rhombohedral Zr$_5$Se$_7$O (space group #160)
functional: r2SCAN
density: 5.593 g/cm³
⟨d$_{NN}$⟩: 2.505 Å
lattice parameter a: 7.401 Å
c lattice constant: 19.25 Å
avg. distance from O to its 3 NNs: 2.125 Å
avg. distance from Se to its 3 NNs: 2.702 Å

Bi2Ge3O9 (space group P63/m), Ag substituting for Bi, 1 in 4
functional: r2SCAN
substitution energy: 5.60 eV

hexagonal GeI$_2$ (space group #186)
functional: rVV10
electron band mass: 0.28 m_e

tetragonal Fe-Co compound FeCo$_3$ (space group #139)
functional: BEEF-vdW
density of electronic states g(E) within roughly 0.4 eV on either side of the Fermi level: 1.044 states/eV per atom
spin polarization around the Fermi energy: -55.98 %
largest single-site spin moment (m$_{max}$): 2.551 μB

valentinite (Sb$_2$O$_3$)
functional: MACE-MPA-0 (machine-learned potential)
average volume per atom: 18.8 Å³/atom
measured: volume 16.56 Å³/atom (diffraction)

Ta3Nb2VAs3P3 (space group C2), Ge substituting for As (next to 2 Nb and 4 Ta), 16.7% Ge
functional: SCAN
calculated HOMO-LUMO gap: 0.000 eV

hexagonal strontium aluminum arsenide (SrAl$_2$As$_2$) (space group #194), neutral $\mathrm{Sr_{i}}$ center, 40-atom simulation cell
functional: HSE06
calculated largest E$_g$ near the Fermi energy: 0.499 eV
calculated HOMO-LUMO gap: 0.499 eV

Li3PS4 (space group I-42m)
functional: PBEsol
bulk modulus: 35 GPa